DFT results

Interstitial He in ScHf6N8 in Fm-3m was studied in r2SCAN, where its binding energy for single-He insertion equals -0.79 eV, its partial atomic volume of a single added He atom equals 1.5 Å^3 and its change in total magnetization of the cell upon insertion of one He atom equals 0.00 μ_B.
Within r2SCAN, Ni₅Pt₂ in C2/m, #12 is found to have a bulk elastic modulus of 225 GPa.
Within r2SCAN+U+rVV10, KGdCuO₃ (001) in C2/m, #12 is found to have an ionisation energy of 2.18 eV.
Within r2SCANh, ordered Bi₂Ge₀.₂₅Si₁.₇₅O₇ in Cm, #8 is found to have a calculated band gap of 3.39 eV.
Ag₂CuSbO₄ (011) in P1, #1 was studied in r2SCAN, where its surface energy equals 0.47 J/m².
Ho₃Pd₈Bi₄ in Fm3̄m, #225 was studied in HSE06 (remark: 4f levels left out), where its calculated band gap equals 0.00 eV.
Within r2SCAN, SrCu₄Sn₂ (310) in I4/mcm, #140 is found to have an electron work function of 3.89 eV.
Within r2SCAN, NaSrBO₃ (001) in P2₁/c, #14 is found to have an ionisation energy of 3.83 eV.
Gd₂Os (331) in Fm3̄m, #225 was studied in r2SCAN+rVV10, where its surface energy equals 1.28 J/m².
pyrochlore Gd₂Mo₂O₇ was studied in r2SCAN, where its formation enthalpy equals -2.87 eV/atom.
Within HSE06, defect chalcopyrite ZnGa₂Se₄ is found to have a calculated band gap of 2.57 eV. Experiment gives ZnGa2Se4 (I-4) a band gap of 2.47 eV (powder, 295 K, diffuse reflectance).
durangite (NaAl(AsO₄)F) was studied in r2SCAN+rVV10, where its formation enthalpy equals -2.50 eV/atom.
Pd5Te8Se2 in Cm was studied in r2SCAN+rVV10, where its crystal density equals 8.05 g cm⁻³, its formation energy with respect to competing phases equals 5 meV/atom, its cohesive energy of the solid equals 3.52 eV/atom and its total density of states (TDOS) at EF equals 0.43 per eV per atom.
Within r2SCAN+rVV10, Zn₂NCl in Pna2₁, #33 is found to have a formation enthalpy of -0.68 eV/atom.
The (201) surface of Pr2MgSi2 in P4/mbm was studied in r2SCAN, where its electron work function equals 3.47 eV.
Within r2SCAN+rVV10, TbSnGe (131) in Cmcm, #63 is found to have a surface energy of 1.19 J/m².